Computed values

B1 sodium bromide by DFT (PBEsol) -> K0 22 GPa; vs measured: bulk modulus = 22.6 GPa (4.2 K)
orthorhombic barium diiodide [Pnma] by HSE06@PBE -> calculated Eg (direct) 4.425 eV
titanium orthosilicate [Cmmm] by DFT (LDA) -> E_f -3.2 eV/atom
TaSi3C4 (11-20) surface [P3m1], 7.9 Å thick by DFT (r2SCAN) -> DOS near EF (about ±0.2 eV) 0.160 states/eV per atom
ordered Sr0.25Ca0.75O [C2/m] by optB88-vdW (remark: doubtful) -> electron band mass 0.55 mₑ
VTaC2 [R-3m], (10-10) surface, 4.4 Å film by DFT (PBEsol) -> mean NN distance 2.020 angstrom, slab thickness between the outermost nuclei 4.081 angstrom, shortest interatomic distance d_min 1.933 angstrom
baddeleyite-type titanium(IV) oxide (0 1 0) surface [P21/c], 7.3 Å thick by DFT (PBEsol) -> mean NN distance 1.835 angstrom, slab thickness between the outermost nuclei 6.957 angstrom, shortest interatomic distance d_min 1.804 angstrom
aluminum indium gallium nitride Al2In3GaN6 [Cm] by DFT (PBEsol) -> calculated VBM–CBM gap 1.1 eV
calcium magnesium hydride CaMgH4 [P21/m], (1 0 0)-oriented surface, 5.8 Å thick by PBE+D4 -> IP 5.7 eV
epsilon-Ag3Sn [Pmmn], (100) surface, 4.9 Å film by DFT (PBE) -> mean NN distance 2.986 angstrom, slab thickness between the outermost nuclei 2.592 angstrom, shortest interatomic distance d_min 2.983 angstrom
HfO2 [Pbca], (001) surface, 10.1 Å film by DFT (PBEsol) -> IP 7.3 eV
NbSSe [Cm] by PBE+D3(BJ) -> E_f -1.0 eV/atom
HfSi3O8 [C2] by DFT (PBEsol) (remark: doubtful) -> a 7.523 angstrom, b 7.592 angstrom, unit cell dimension c 7.531 angstrom
rhenium nitride tetrachloride [I4], neutral V_Re center, periodic cell with 24 atoms by rev-vdW-DF2 -> net magnetic moment of the simulation cell (spin only) 0.997 μB, maximum site-projected spin moment 0.437 μB
2H-tantalum disulphide, sheet, thickness of 2 layers by DFT (LDA) -> DOS near EF (about ±0.2 eV) 0.750 states/eV per atom
Y-Mn-Al compound YMnAl, (100) film, thickness ≈ 10 Å, indices referred to the ordered cell by DFT (PBE) -> DOS near EF (about ±0.2 eV) 0.974 states/eV per atom, spin polarization near the Fermi level -12.61 %, maximum site-projected spin moment 2.748 μB
lanthanum palladium germanide LaPd2Ge2 [I4/mmm], (1 0 0)-oriented surface, 8.7 Å thick by DFT (PBEsol) -> DOS near EF (about ±0.2 eV) 0.626 states/eV per atom
Al-Cu compound AlCu [Pmmn], (0 0 1)-oriented surface, 10.3 Å thick by DFT (r2SCAN) -> workfunction 4.3 eV
Ru-Rh compound Ru7Rh3 [P-6m2], Pt_Rh center (next to 12 Rh), 11.1% Pt substitution by DFT (PBEsol) -> a 2.693 angstrom, unit cell dimension c 21.42 angstrom, average nearest-neighbor distance at the 12-coordinate dopant site 2.708 angstrom, ΔV/V (per-atom volumes) 0.340 %
gallium aluminum nitride Ga2AlN3 [P3m1] by DFT (PBEsol) -> calculated max. energy gap near EF 2.106 eV, calculated energy gap between occupied and unoccupied states 2.106 eV; vs measured: Ga2AlN3 (alloy, P63mc): band gap = 4.09 eV (film, photoluminescence peak)
silver tetrathioarsenate [P-43m] by LAK (remark: doubtful) -> DOS near EF (about ±0.4 eV) 0.065 states/eV per atom
indium gallium aluminum phosphide InGa2AlP4 [P-4m2], O_P center (next to 2 Al and 2 Ga), 1 out of 16 by r²SCAN+rVV10 -> calculated max. energy gap near EF 0.611 eV, calculated energy gap between occupied and unoccupied states 0.000 eV
InCu3O2 [R-3m], N substituting for O, 1 in 8 by DFT (PBE) -> energy of substitution 2.6 eV
Al6As5Sb [P3m1], Ge_As center (site 2 of 5), 1 out of 20 by PBE+D3(BJ) (remark: doubtful) -> net magnetic moment of the simulation cell (spin only) 0.407 μB, maximum site-projected spin moment 0.055 μB